Calculated properties

crystal	space group	system	theory	volume per atom [Å3/atom]	expt.
In2Al2N3P	Cm	+1.5% uniaxial strain along [001]	HSE06	15.1	-
HfYP2	No. 166	-	rMS-RPBEl	20.1	-
B2 NiAl	Pm-3m	+2% uniaxial strain along [110]	PET-MAD-S 1.6 (machine-learned potential)	11.8	unstrained NiAl (Pm-3m): volume = 11.96 Å³/atom (diffraction)
ordered La3As1.5P0.5	No. 8	+1.5% uniaxial strain along [100]	HSE06	33.6	-